Simulation summary

Crystal & Symmetry & System & Theory & Remark & Calculated E_gap [eV] & experimental value \\
\hline
AlGa4Ir4B & C2/m & - & HSE & - & 0.00 & - \\
wurtzite CdS & P63mc & +2% uniaxial strain along [11-20], other dimensions held & DFT-LDA & - & 0.79 & unstrained CdS (wurtzite, P63mc): band gap = 2.42 eV (at Γ) \\
Ni3Ag3O4 & R-3m & - & MN15-L & - & 0.00 & - \\
Lu2CCl2 & R-3m & at 4.5 GPa & r²SCAN+rVV10 & - & 1.07 & - \\
CaAg4Sb2 & R-3m & - & r²SCAN & - & 0.00 & - \\
SnSi2 & P3m1 & +3.6% biaxial strain in the (0001) plane & WC & - & 0.00 & - \\
In2YCsI5Br & P1 & - & HSE & - & 2.83 & - \\
AlRh2Ta & P4/mmm & - & SCAN+rVV10 & - & 0.00 & - \\
GeSiN2O & Cm & +1.5% biaxial strain in the (001) plane & GGA-PBEsol & - & 3.51 & - \\
YHBrI & P63mc & at 2 GPa & GW (G0W0 from HSE06) & - & 4.95 & - \\
ordered Ga0.25Al0.75As0.75P0.25 & Pmm2 & - & M11 & - & 6.16 & - \\
N & Immm & at 1.5 GPa & rev-vdW-DF2 & - & 6.54 & N2 (Pa-3): optical gap = 8.5 eV (film, 6 K, VUV absorption) \\
AlMoNbTi & P4mm & - & WC & - & 0.00 & - \\
HfY2N3 & C2/m & - & HSE & - & 0.00 & - \\
Mg7CaO8 & P3m1 & - & HSE & - & 5.02 & - \\
PbZr2Ca2GeO10 & P1 & - & DFT-LDA & - & 2.55 & - \\
CoIrNb & P63/mmc & +3.6% uniaxial strain along [11-20], other dimensions held & LDA (VWN) & - & 0.00 & - \\
SrRu2GeAs & I4mm & +3% biaxial strain in the (001) plane & HISS & - & 0.00 & - \\
15R-ZnS & R3m & - & evGW0@r²SCAN & - & 3.77 & ZnS (phase not stated): band gap = 3.54 eV (300 K, direct) \\
alpha-Sn & - & -3% uniaxial strain along [110] & v2-sregTM & - & 0.00 & unstrained Sn (α (gray tin), Fd-3m): band gap = 0.0 eV (zero-gap) \\
Ta2Si & I4/mcm & +2.4% biaxial strain in the (110) plane & optB88-vdW & - & 0.00 & unstrained Ta2Si (I4/mcm): band gap = 0 eV (metallic, no gap) \\
POFCl2 & P21/c & at 2 GPa & DFT-LDA & - & 5.08 & - \\
InMn2Ge & P4/mmm & - & HSE & doubtful: it relaxed to a cell whose proportions differ from the given one's by over 8% & 0.00 & - \\
Li3OBr antiperovskite & - & - & GLLB-SC & - & 8.10 & - \\